Computed values

HSE06 hybrid DFT run on B-type yttrium sesquioxide finished: κph(300 K) along a from HSE06 Boltzmann transport calculations = 4.28 W/(m·K), lattice thermal conductivity along the b axis at room temperature from the Boltzmann transport equation with HSE06 = 5.29 W/(m·K), HSE06 κph(300 K) along the crystallographic c axis from the Peierls–Boltzmann equation = 3.96 W/(m·K), mean free path above which phonons carry half of the heat at room temperature (Boltzmann transport, HSE06) = 31.8 nm, average isotopically pure lattice thermal conductivity at room temperature (BTE, HSE06) = 4.52 W/(m·K), 4ph share of the total scattering rate of heat-carrying phonons at room temperature (HSE06 phonon BTE) = 10.0 % [measured: Y2O3 (Ia-3): thermal conductivity = 14 W/(m K) (293 K), thermal conductivity = 12.8 W/(m K) (295 K)]